First-principles data

Formula, Space group, Case, Functional, Calculated band gap Eg [eV], observed
InTe, C2/m, on the lattice of InSe, PBE+D3(BJ), 0.00, "unstrained InTe (I4/mcm): band gap 0.22 eV (polycrystal, optical absorption)"
ordered PdNiSi0.5Ge1.5, Pm, +2.4% biaxial strain in the (001) plane, PBE, 0.00, -